Computed values

PBEsol predicts that Ba2AlNbO6 (P4/mmm, tetragonal) (at 7.5 GPa) has an atomic volume of 12.2 Å3/atom. Experimentally, PbF2 (Fm-3m) has a volume of 17.46 Å³/atom (diffraction). PET-MAD-S 1.6 (machine-learned potential) predicts that PbF2 (P4_12_12, tetragonal) has an atomic volume of 18.0 Å3/atom. r2SCAN predicts that VMoN2 (P-3m1) has an atomic volume of 9.3 Å3/atom. When NiSi3P4 (I-42m) is measured, the volume is 17.22 Å³/atom (diffraction). PBEsol gives NiSi3P4 (I-42m, tetragonal) an atomic volume of 17.2 Å3/atom.